First-principles data

Ag3Cu3Sn2 (space group Pmm2), Cd substituting for Ag (site 1 of 2), under -0.75% of biaxial strain in the (100) plane (on the ordered crystal's own axes), 16.7% Cd by PBE -> mean density of states in a window of roughly ±0.4 eV centred on EF 0.241 states/eV per atom
SnPdCu2(010) surface (space group P2_1/m), film 6.6 angstroms in thickness by PBEsol -> E_surf 1.17 J/m²
ordered Si0.5Sn0.5(010) surface (space group Cm), H-terminated 6.3 Å slab by PBEsol -> electron affinity χ 3.48 eV
Ga2InSbAs2(11-20) surface (space group P3m1), film 6.4 angstroms in thickness by PBE+D3 (remark: doubtful: it includes the strain energy of another functional's geometry) -> E_surf 0.65 J/m²
tantalum nitride (TaN) (space group P-3m1), neutral N monovacancy, 36-site supercell by PBEsol -> mean outward NN displacement Δr around the defect 0.032 Å, displacement d_max of the most displaced host atom 0.034 Å
WNbSe4 (space group Pmmn), ultrathin sheet, thickness 1 layer by PBE+D3(BJ) -> average nearest-neighbor distance ⟨dNN⟩ 2.552 Å, thickness t measured between outermost atomic centres 3.438 Å, lattice parameter a 3.367 Å, lattice parameter b 5.826 Å
HfO2 (space group Pca21), (100) surface, 13.2 Å film by HSE06@PBE -> IP 8.29 eV
YB6 (space group Pm-3m), neutral B vacancy, 28-atom cell by PBEsol -> mean density of states in a window of roughly ±0.4 eV centred on EF 0.154 states/eV per atom
WMoSTe3 (space group P-3m1), neutral W vacancy, 36-atom cell by rev-vdW-DF2 -> mean outward NN displacement Δr around the defect -0.088 Å, displacement d_max of the most displaced host atom 0.103 Å
AgCoV (space group Imm2) by PBE (remark: doubtful) -> lowest zone-centre optic mode frequency (negative when imaginary) 135.0 cm⁻¹
GaInAlAs3 (space group P1) by PBEsol+D3(BJ) (remark: doubtful: it includes the strain energy of another functional's geometry) -> enthalpy of formation -0.26 eV per atom
FeSc3Y3P2 (space group Amm2) by LAK -> theoretical E_gap 0.00 eV
L10 PtPd (space group P4/mmm) by EAM (force field) -> V/N 14.7 Å^3/atom
InCuNi2Sb (space group P3m1), neutral antisite In on the Sb sublattice, relative to the pure elements, supercell of 30 atoms by PBEsol (remark: doubtful) -> E_f 0.31 eV
BiSbSe2I2 (space group Pmc2_1) by PET-OMAD-S+D3(BJ) (machine-learned potential) -> lowest zone-centre optic mode frequency (negative when imaginary) 35.09 cm⁻¹
Nb3MoCo8 (space group P-4m2) by MACE-MPA-0 (machine-learned potential) -> V/N 12.6 Å^3/atom
calcium molybdate (CaMoO4) (space group I4_1/a), (001)-oriented surface, film 11.1 angstroms in thickness by HSE06 -> theoretical minimum direct energy gap 4.806 eV; vs experimental value: bulk CaMoO4 (I41/a): band gap = 3.87 eV (powder, optical band gap)
MnCoP (space group Pnma), (010) surface, 5.1 Å film by PBEsol -> largest single-site spin moment (m_max) 2.946 Bohr magnetons
CsCl-type CoBe, Fe dopant on a Be site, sublattice concentration 1/16 by PBE -> lattice parameter a 2.607 Å, average of the 8 shortest interatomic distances from the doping site 2.302 Å, change in average atomic volume 1.792 %
stishovite (silica) (space group P4_2/mnm), (100)-oriented surface, film 10.6 angstroms in thickness by LDA -> IP 9.06 eV; vs experimental value: SiO2 (amorphous): ionisation energy = 9.4 eV
TiHf2C3(001) surface (space group Immm), film 9.6 angstroms in thickness by PBEsol -> work function Φ 3.36 eV
Al3Co6TaTi2 (space group Pmm2) by EAM (force field) -> V/N 13.9 Å^3/atom
Cd6Zn4S6Te3Se (space group P1) by PBE -> average electron effective mass 0.11 m_0
2H delafossite CuGaO2(10-10) surface, film 13.1 angstroms in thickness by HSE06+D3(BJ) -> theoretical minimum direct energy gap 2.466 eV; vs experimental value: bulk CuGaO2 (Pna21): band gap = 1.47 eV (powder, diffuse reflectance absorption edge)
alumina (Al2O3) (space group Pnnm) by PBEsol (remark: doubtful: it includes the strain energy of another functional's geometry) -> enthalpy of formation -2.94 eV per atom; vs experimental value: Al2O3 (rhombohedral, R-3c): formation enthalpy = -1675.7 kJ/mol (298 K)
Zr8C3N5 (space group Cm), O dopant on a N site (site 2 of 5), doped with 10% oxygen by PBEsol -> mean density of states in a window of roughly ±0.4 eV centred on EF 0.274 states/eV per atom
NbN (space group I41md), (110) surface, 17.5 Å film by PBE -> E_surf 2.70 J/m²
NbBiSr2O6 (space group I4/m) by SevenNet-0+D3(BJ) (machine-learned potential) -> enthalpy of formation -2.52 eV per atom
Ni2La3B2N3 (space group I4/mmm) by PBEsol -> lattice parameter a 3.721 Å, lattice parameter c 19.81 Å, ρ_calc 7.239 g/cm3, average nearest-neighbor distance ⟨dNN⟩ 2.024 Å, shortest interatomic distance d_min 1.445 Å; vs experimental value: a = 3.712 Å (tetragonal), density = 6.942 g/cm³ (tetragonal, calculated from X-ray cell)
AlIn2As3(11-20) surface (space group P3m1), film 6.4 angstroms in thickness by PBE+D3(BJ) (remark: doubtful: it includes the strain energy of another functional's geometry) -> E_surf 0.73 J/m²
TiPdSi2 (space group P21/m), (010) surface, 7.1 Å film by PBE -> E_surf 1.34 J/m²
SnPb3Se2Te2 (space group C2/m), (100) surface, 7.2 Å film by PBE -> electron affinity χ 3.88 eV